tetragonal CsLi4I3Cl2 [P-4m2]
functional: r2SCAN+rVV10
net magnetic moment μ: 0.0 μB per atom

BaTe [Pm-3m]
functional: r²SCAN
formation energy: -1.9 eV per atom
experimental value: BaTe (Fm-3m): formation enthalpy = -64.4 kcal/mol (298 K)

triclinic LiCrVO6 [P1]
functional: r2SCAN+U
mass density: 2.40 g/cm3
decomposition energy (negative if stable): 50 meV per atom

KCuAsO4 [Cc]
functional: r²SCAN
cell volume per atom: 15 A^3/atom

tetragonal SrTcRhSi2 [P4/nmm]
functional: GGA-PBEsol
mass density: 6.46 g/cm3
electronic density of states at the Fermi level N(EF): 0.68 per eV per atom

cubic LiCa2Tl [Fm-3m]
functional: GGA-PBE
formation energy: -0.3 eV per atom

anti-Ruddlesden–Popper Ba4As2O [I4/mmm]
functional: r2SCANh
formation energy: -1.8 eV per atom

orthorhombic K2AgI3 [Pnma]
functional: HSEsol
cell volume per atom: 38 A^3/atom
experimental value: volume = 38.47 Å³/atom (diffraction)

orthorhombic NiMnS2 [Pmc2_1]
functional: r2SCAN+rVV10
maximum on-site magnetic moment: 4.00 μB
spontaneous magnetization: 0.47 T
E(lowest non-FM order) − E(FM): 40 meV per magnetic atom

cubic Ba2SbI [Fm-3m]
functional: HSEsol
net magnetic moment μ: 0.0 μB per atom

monoclinic Sr2YTaO6 [P2_1/c]
functional: HSE06
calculated min. direct gap: 5.55 eV
mass density: 6.41 g/cm3
decomposition energy (negative if stable): -36 meV per atom
experimental value: band gap = 4.7 eV (powder, diffuse reflectance)

BaHgSe2 [C2/m]
functional: HSE06
calculated band gap Eg: 2.3 eV
experimental value: BaHgSe2 (Pmc21): band gap = 1.56 eV (optical diffuse reflectance spectroscopy)